Computed values

1. Re3Mo4W5C12 in No. 123: r2SCAN density 11.46 g/cm3, E_compound − E_competing phases 797 meV per atom, atomization energy per atom 6.69 eV/atom, Fermi-level density of states 0.49 per eV per atom
2. Re2TlKO8 (100) in No. 1: r2SCAN surface energy σ 0.14 J m-2
3. Zn6Ru in No. 225, spin-restricted: r2SCAN density 7.85 g/cm3, atomization energy per atom 2.31 eV/atom, Fermi-level density of states 0.412 per eV per atom
4. CuO in No. 10, temperature: 300: Boltzmann equation in r2SCAN+U mean fractional phonon linewidth ⟨Γ/ω⟩ at T = 300 K from r²SCAN+U 0.9 %, relative contribution of phonon coherences to the lattice thermal conductivity at 300 K (BTE, r2SCAN+U) 2.32 %
5. AlGaMgO4 in No. 74: r2SCAN volume per atom 9.6 Å3/atom
6. TiWO5 in P21/c: r2SCAN formation energy -2.72 eV/atom
7. CoCrB8 in No. 10: r2SCAN largest atom-resolved magnetic moment 0.73 μ_B, saturation magnetisation μ_0M_s 0.00 T, abs((N_↑ − N_↓)/(N_↑ + N_↓)) at E_F 0.00 %, FM stabilisation energy against the most favourable competing order -21 meV per magnetic atom
8. Tl2Sn2TeS4 in C2/c, temperature: 300: Boltzmann equation in r2SCAN+rVV10 average lattice thermal conductivity at 300 K (r2SCAN+rVV10) 0.60 W/(m K), minimum over directions of the lattice thermal conductivity κ_l at 300 K from r2SCAN Boltzmann transport 0.52 W/(m K), lattice thermal conductivity anisotropy ratio κ_max/κ_min at 300 K (BTE, r2SCAN) 1.30, mean relative phonon linewidth at 300 K (BTE, r2SCAN) 4.08 %, coherence fraction κ_C/(κ_P + κ_C) at 300 K from r2SCAN BTE calculations 23.15 %
9. tetragonal InTe in No. 140: Boltzmann transport with scattering in proportion to the density of states (r2SCAN's bands fitted to HSE06's, with spin-orbit coupling) Seebeck coefficient S at 300 K and zero doping for a scattering rate proportional to the density of states 62 μV/K, Seebeck coefficient at 300 K and an electron concentration of 10²⁰ cm⁻³ with a scattering rate proportional to the density of states -61 μV/K, p-type Seebeck coefficient S (10²⁰ cm⁻³, 300 K, DOS-proportional scattering) 28 μV/K
10. Ag5Ti2B2 in No. 164, element: Ag: r2SCAN, harmonic r2SCAN wavenumber of the lowest Γ-point optical phonon (negative when imaginary) 40 cm-1, highest zone-centre mode frequency from r²SCAN, neglecting LO–TO splitting 967 cm-1, r2SCAN frequency of the softest cell-doubling mode (imaginary shown as negative) 20 cm-1, r²SCAN minimum phonon frequency (negative if imaginary, otherwise set to 0) 0 cm-1, maximum phonon frequency (r2SCAN) 967 cm-1, average phonon frequency (r2SCAN) 268 cm-1
11. YTlTe4 in No. 124: r2SCAN+rVV10 volume per atom 32.3 Å3/atom
12. NiAs2S4 in No. 14: an optimally tuned hybrid (PBE-based) SR exact-exchange weight from optimal tuning 23.9 %, spread of the Wannier function used for tuning 2.26 Å²
13. W2ZrN4 in No. 164: r2SCAN net spin moment 0.00 Bohr magnetons per atom
14. Be5CO5 in No. 31: r2SCAN net spin moment 0.00 Bohr magnetons per atom
15. Th3BiTe2 in No. 123, spin-orbit: if heavy: the bands' velocities (r2SCAN, with PBEsol's spin-orbit correction) ħω_p (r2SCAN, incl. any SOC correction) 3.53 eV
16. Pd2S in Pn-3m: r2SCAN net spin moment 0.00 Bohr magnetons per atom
17. Si7P8 in No. 12: r2SCAN, harmonic r2SCAN wavenumber of the lowest Γ-point optical phonon (negative when imaginary) 28 cm-1, highest zone-centre mode frequency from r²SCAN, neglecting LO–TO splitting 557 cm-1, r2SCAN frequency of the softest cell-doubling mode (imaginary shown as negative) -3 cm-1, maximum phonon frequency (r2SCAN) 557 cm-1
18. ZrTi3 in P6/mmm, (10-10) surface: r2SCAN surface energy σ 2.05 J m-2
19. Nb5ZrC5 in No. 12: anisotropic Eliashberg theory in r2SCAN superconducting transition temperature from anisotropic Eliashberg theory with the r2SCAN functional 2.1 K
20. Sc3TiTa2 in P4mm, start: r²SCAN: G0W0 from r2SCAN excited-electron lifetime at 2 eV from one-shot GW 3.1 fs, single-shot GW inelastic MFP of excited electrons at 2 eV 0.5 nm, τ_h at 2 eV (G₀W₀) 2.1 fs, hole λ_inel (2 eV, G₀W₀) 0.5 nm, single-shot GW inelastic MFP of excited electrons at 5 eV 0.2 nm
21. K3C4S in P3m1: r2SCAN+rVV10 variation of reflectance R with polarisation at 1064 nm 68 points
22. IrLa6O12 (0001) in No. 148: r2SCAN surface energy σ 0.72 J m-2
23. Pt5Si3 (10-2) in No. 12: r2SCAN vacuum work function 5.06 eV
24. BaNbVO6 in Pmc21: r2SCAN+rVV10 density 5.36 g/cm3, E_compound − E_competing phases 62 meV per atom, atomization energy per atom 6.39 eV/atom
25. TaSnS3 in No. 62: r2SCAN incompressibility 27 GPa
26. BiSe in No. 12: rev-vdW-DF2 volume per atom 31.2 Å3/atom [lab value: BiSe (Fm-3m): volume 26.87 Å³/atom (diffraction)]
27. V2WRe in P4/mmm: r2SCAN net spin moment 0.00 Bohr magnetons per atom
28. ZnCd2MgSb4 (100) in No. 7: r2SCAN surface energy σ 0.41 J m-2
29. SiC2 in No. 55: r2SCAN+rVV10, for the best-conducting or the mean polarisation energy of the first plasmon for the polarisation of highest conductivity or averaged over polarisations 2.08 eV
30. MoKSbO5 in No. 14: the Bethe-Salpeter equation (on r2SCAN's bands, from G0W0's gap) calculated first bright exciton energy (based on the G0W0 gap) 4.39 eV
31. Pd3CaSe4 in No. 223: r2SCAN elastic shear modulus 23 GPa, E 64 GPa
32. Li2Sr4Ca7Si4S14 in P-3m1, (0001) surface: r2SCAN+rVV10 surface energy σ 0.26 J m-2